Computed values

r²SCAN+D4 gives In2O3 (space group P-4m2) a calculated energy band gap of 0.00 eV. Measurements on In2O3 (Ia-3) find an optical gap of 3.75 eV (direct, undoped).
MACE-MPA-0 (machine-learned potential) gives 8H-ZnS (space group P63mc) ((0001) in-plane biaxial strain of -3%) an E(ε) − E(0) of 18.10 meV per atom and a mean in-plane normal stress in the tension-positive convention of -5.014 GPa.
PBEsol0 predicts that ordered Cd0.5Mg0.5S0.5Se0.5 (space group P3m1) has a calculated minimum direct band gap of 2.716 eV.
PET-OMat-S (machine-learned potential) predicts that ordered MnSe0.5Te0.5 (space group P2/m) (under uniaxial strain of -1.5% in the [001] direction) has an E(ε) − E(0) of 1.244 meV per atom and a tension-positive uniaxial stress of -1.246 GPa.
TASK gives Al3NO3 (space group R-3m) a calculated minimum direct band gap of 6.340 eV.
GW (G0W0@PBE) predicts that 2H-CuGaO2 (space group P63/mmc) (+2% biaxial strain in the (0001) plane) has a calculated minimum direct band gap of 2.587 eV. Experimentally, unstrained CuGaO2 (Pna21) has a band gap of 1.47 eV (powder, diffuse reflectance absorption edge).
DFT-PBE predicts that Ta2O5 (space group Cmmm) (uniaxial strain ∥ [100]: +3%, transverse dimensions constant) has a directionally averaged hole effective mass (harmonic mean) of 2.312 m₀, an E(ε) − E(0) of 12.89 meV per atom and a tension-positive uniaxial stress of 9.776 GPa.
AM05+SOC predicts that SnPb2S3 (space group I4/mmm) (-1.5% uniaxial strain along [001]) has a V/N of 24.7 Å3/atom.
DFT-PBE gives TaN (space group P63mc) a density of states N(E) averaged over approximately EF ± 0.2 eV of 0.213 states/eV per atom.
DFT (LDA) gives ordered Sn0.25Si0.75O2 (space group P3m1) an effective mass of electrons of 0.77 m₀.
HSE06@PBE gives InAl2Sb3 (space group P3m1) (at 4.5 GPa) a calculated energy band gap of 1.41 eV.
DFT-r2SCAN gives Ba2BiTaO6 (space group R-3) ((0001) in-plane biaxial strain of +1.6%) an E(ε) − E(0) of 5.902 meV per atom and a mean in-plane normal stress in the tension-positive convention of 3.715 GPa.
MACE-MPA-0 (machine-learned potential) predicts that ordered TiSi0.5Ge0.5 (space group C2/m) ((010) in-plane biaxial strain of -3.6%) has an E(ε) − E(0) of 23.69 meV per atom and a mean in-plane normal stress in the tension-positive convention of -6.973 GPa.
PET-OMAD-S (machine-learned potential) predicts that InGa3N3As (space group P3m1) has an E_form of -0.17 eV/atom.
SevenNet-l3i5+D3(BJ) (machine-learned potential) gives InGaSe2 (space group P63mc) a second-order elastic constant C44 of 6.89 GPa.
DFT-PBE gives ordered BaZr0.5Ti0.5O3 (space group P4/mmm) ((001) in-plane biaxial strain of -0.75%) an a-axis length of 5.777 Å, a unit-cell edge length c of 4.170 Å, a density of 6.082 g/cm3, a mean nearest-neighbour distance of 2.195 Å, a shortest center-to-vertex distance in the Zr coordination polyhedron of 2.085 Å and a longest center-to-vertex distance in the Zr coordination polyhedron of 2.102 Å.